Calculated properties

Formula	Space group	Case	experiment	Theory	Remark	Result
GeSiCSn	P3m1	-	-	DFT (LDA)	-	density of states within about 0.2 eV of the Fermi level 0.215 states/eV per atom
orthorhombic ZrTiGe2	No. 51	+4.5% shear strain between [010] and [001]	-	DFT (PBEsol)	-	density of states within about 0.2 eV of the Fermi level 0.493 states/eV per atom; energy relative to the unstrained cell 3.671 meV/atom; shear stress 1.419 GPa
cubic TiAs	No. 216	-	-	DFT (PBE)	-	density of states within about 0.2 eV of the Fermi level 1.066 states/eV per atom; mean Fermi velocity 2.668 10⁵ m/s; shear modulus (Hill average) 4.67 GPa; Young's modulus (Hill average) 13.73 GPa; energy relative to the P63/mmc structure 642.4 meV/atom; Poisson's ratio (Hill average) 0.469
hexagonal ThZn2	No. 191	+1.2% shear strain between [1-100] and [11-20]	-	WC	-	density of states within about 0.2 eV of the Fermi level 1.104 states/eV per atom
trigonal NbMoS2Se2	No. 156	-	-	PBE+D3(BJ)	-	density of states within about 0.2 eV of the Fermi level 0.472 states/eV per atom
tetragonal Ba2FeMoSe6	No. 87	at 3 GPa	-	DFT (LDA)	doubtful	density of states within about 0.2 eV of the Fermi level 0.611 states/eV per atom; spin polarisation near the Fermi level -60.38 %; largest spin moment on one atom 2.274 μB
fluorite-type SnO2	Fm-3m	-	-	PW91	doubtful	density of states within about 0.2 eV of the Fermi level 0.010 states/eV per atom
rhombohedral In4SrP2	No. 166	on the lattice of Li4SrP2	-	DFT (PBEsol)	-	density of states within about 0.2 eV of the Fermi level 0.676 states/eV per atom
cubic Cu2AuGa	No. 225	-	-	DFT (PBE)	-	density of states within about 0.2 eV of the Fermi level 0.269 states/eV per atom; mean Fermi velocity 11.97 10⁵ m/s
CoCuAl2	P4/mmm	-	-	r2SCAN+rVV10	-	density of states within about 0.2 eV of the Fermi level 0.440 states/eV per atom; mean Fermi velocity 4.560 10⁵ m/s
hexagonal BiPd	No. 194	+2.4% uniaxial strain along [1-100], other dimensions held	-	DFT (PBEsol)	-	density of states within about 0.2 eV of the Fermi level 0.505 states/eV per atom; mean Fermi velocity 8.245 10⁵ m/s; energy relative to the unstrained cell 5.048 meV/atom; uniaxial stress, positive in tension 2.923 GPa
Ni3Si	Pm-3m	+2% biaxial strain in the (001) plane, other dimensions held	-	WC	doubtful	density of states within about 0.2 eV of the Fermi level 0.473 states/eV per atom
MgRuP2	R3m	-	-	DFT (r2SCAN)	-	density of states within about 0.2 eV of the Fermi level 0.791 states/eV per atom; mean Fermi velocity 3.621 10⁵ m/s
trigonal Cr3TaCN3	No. 156	+1.6% uniaxial strain along [0001], other dimensions held	-	DFT (PBEsol)	-	density of states within about 0.2 eV of the Fermi level 0.423 states/eV per atom; energy relative to the unstrained cell 5.631 meV/atom; uniaxial stress, positive in tension 12.67 GPa
monoclinic TiIr2PtSi4	No. 6	-3% uniaxial strain along [010]	-	WC	-	density of states within about 0.2 eV of the Fermi level 0.477 states/eV per atom
orthorhombic ZrGeSi	No. 22	-	-	r2SCAN+rVV10	-	density of states within about 0.2 eV of the Fermi level 0.311 states/eV per atom
cubic Au	No. 225	-	shear modulus = 27 GPa, Young's modulus = 81 GPa (fcc, 293 K), C11 = 192.9 GPa (fcc, single crystal, 298 K, adiabatic), C12 = 157 GPa (fcc, single crystal, 298 K)	DFT (PBE)	-	density of states within about 0.2 eV of the Fermi level 0.290 states/eV per atom; mean Fermi velocity 13.31 10⁵ m/s; shear modulus (Hill average) 18.84 GPa; Young's modulus (Hill average) 54.10 GPa; elastic constant C11 155.1 GPa; elastic constant C12 132.9 GPa
cubic Ca6BiSiN2	No. 225	-	-	AM05	-	density of states within about 0.2 eV of the Fermi level 0.501 states/eV per atom
L10 NiFe	No. 123	+0.5% uniaxial strain along [100]	unstrained Fe0.5Ni0.5 (alloy, Fm-3m): ordered moment = 2.6 μB (for Fe, neutron diffraction and magnetometry)	optB88-vdW	-	density of states within about 0.2 eV of the Fermi level 0.632 states/eV per atom; mean Fermi velocity 4.701 10⁵ m/s; spin polarisation near the Fermi level -43.74 %; largest spin moment on one atom 2.574 μB; energy relative to the unstrained cell 0.231 meV/atom; uniaxial stress, positive in tension 1.133 GPa
tetragonal HgBa2CdO4	No. 123	on the lattice of HgBa2CuO4	-	RPBE+U	-	density of states within about 0.2 eV of the Fermi level 0.264 states/eV per atom
cubic BaCd	No. 221	-	-	DFT (LDA)	-	density of states within about 0.2 eV of the Fermi level 0.692 states/eV per atom; mean Fermi velocity 6.539 10⁵ m/s; Drude plasma energy (mean over directions) 4.901 eV; resistivity times mean free path, ρλ (mean over directions) 14.20 10⁻¹⁶ Ω m²
monoclinic HfW2TiSi4	No. 6	+1% biaxial strain in the (001) plane, other dimensions held	-	DFT (PBEsol)	-	density of states within about 0.2 eV of the Fermi level 0.333 states/eV per atom; energy relative to the unstrained cell 3.904 meV/atom; mean in-plane stress, positive in tension 4.398 GPa
cubic Mg3CuO4	No. 221	-	-	LAK	-	density of states within about 0.2 eV of the Fermi level 0.170 states/eV per atom
monoclinic Pt2PdNiSi4	No. 6	-	-	DFT (r2SCAN)	-	density of states within about 0.2 eV of the Fermi level 0.262 states/eV per atom